DFT results

Within r2SCAN meta-GGA, a 2D sheet of WSSe in R3m, no. 160 (4 layers) (remark: doubtful) is found to have an ionisation energy of 5.8 eV. a (10-10)-oriented wurtzite zinc sulphide surface in P6<sub>3</sub>mc, no. 186 (6.6 Å film) was studied in DFT-LDA, where its ionisation energy equals 6.3 eV. In the lab, ZnS (phase not stated) shows an ionisation energy of 7.5 eV (photothreshold). Within DFT (PBEsol), the (11-20) surface of CdZn4S5 in R3m (5.8 Å film) is found to have an ionisation energy of 6.0 eV. Within DFT (PBEsol), a (010)-oriented M'-lutetium tantalate surface (16.2 Å film) is found to have an ionisation energy of 7.7 eV. a (100)-oriented SrCaGe surface in Pnma, no. 62 (8.2 Å film) was studied in DFT (PBE), where its ionisation energy equals 2.2 eV. Within DFT (PBE), a (110)-oriented SnGeSSe surface in Pmc2<sub>1</sub>, no. 26 (11.7 Å film) is found to have an ionisation energy of 4.8 eV. A 2D sheet of r-boron nitride in R3m, no. 160 (5 layers) was studied in DFT-LDA (remark: doubtful), where its ionisation energy equals 5.6 eV. Within DFT (PBEsol), a (110)-oriented zinc-blende aluminum antimonide surface (10.9 Å film) is found to have an ionisation energy of 4.9 eV. When it is measured, the ionisation energy is 5.22 eV (single crystal, (110) face, 2e+17 carriers per cm³, 300 K, p-type, photoemission threshold). Within WC, the (010) face of cerussite (lead carbonate) in Pnma, no. 62 (10.3 Å film) is found to have an ionisation energy of 6.5 eV. Within DFT (PBEsol), a (10-10)-oriented Cu<sub>2</sub>GaAlO<sub>4</sub> surface in P-3m1, no. 164 (10.1 Å film) is found to have an ionisation energy of 5.0 eV. a (110)-oriented germanium diselenide surface in I-42d, no. 122 (8.6 Å film) was studied in DFT-LDA, where its ionisation energy equals 6.1 eV. Within DFT (PBEsol), a (010)-oriented In<sub>3</sub>Ga<sub>2</sub>P<sub>3</sub>As<sub>2</sub> surface in Imm2, no. 44 (4.1 Å film) is found to have an ionisation energy of 4.9 eV. a (100)-oriented beta-germanium monotelluride surface (17.9 Å film) was studied in DFT (PBEsol), where its ionisation energy equals 4.4 eV. Within DFT (PBE), a (11-20)-oriented wurtzite gallium(III) phosphide surface in P6<sub>3</sub>mc, no. 186 (7.8 Å film) is found to have an ionisation energy of 5.5 eV. Measurements on GaP (F-43m) find an ionisation energy of 5.86 eV. Within PBEsol+D3(BJ), a (11-20)-oriented ordered InP<sub>0.5</sub>Sb<sub>0.5</sub> surface in R3m, no. 160 (8.8 Å film) is found to have an ionisation energy of 4.8 eV. Within LDA+U, a 2D sheet of GeCrTe<sub>3</sub> in R-3, no. 148 (1 layer) is found to have an ionisation energy of 5.1 eV. Within DFT-LDA, a (11-20) thin film of ordered Ga<sub>0.5</sub>Al<sub>0.5</sub>N (about 8 Å thick, with Y for the outermost Al) is found to have an ionisation energy of 4.1 eV. Within r2SCAN+rVV10, a 2D sheet of 1T-hafnium disulphide (3 layers) is found to have an ionisation energy of 6.7 eV. Within WC, a (11-20)-oriented In<sub>2</sub>CS surface in R3m, no. 160 (7.7 Å film) is found to have an ionisation energy of 4.9 eV. Within rSCAN, a 2D sheet of 2H-tungsten telluride in P6<sub>3</sub>/mmc, no. 194 (2 layers) is found to have an ionisation energy of 4.8 eV. Within DFT-LDA, a (10-10)-oriented wurtzite indium(III) phosphide surface in P6<sub>3</sub>mc, no. 186 (10.7 Å film) is found to have an ionisation energy of 5.3 eV. Measurements on InP (phase not stated) find an ionisation energy of 5.69 eV (photothreshold). Within DFT-LDA, a (100)-oriented AlNO<sub>4</sub> surface in P2<sub>1</sub>, no. 4 (3.9 Å film) is found to have an ionisation energy of 8.2 eV. a (11-20)-oriented Hg<sub>5</sub>SSe<sub>2</sub>Te<sub>2</sub> surface in R3m, no. 160 (8.8 Å film) was studied in r2SCAN meta-GGA, where its ionisation energy equals 5.3 eV. A 2D sheet of orthorhombic tin monoselenide in Pnma, no. 62 (1 layer) was studied in rev-vdW-DF2, where its ionisation energy equals 4.5 eV. In experiments on SnSe (orthorhombic (GeS-type, Pnma)), the ionisation energy is 4.92 eV ((100) face, XPS secondary cut-off).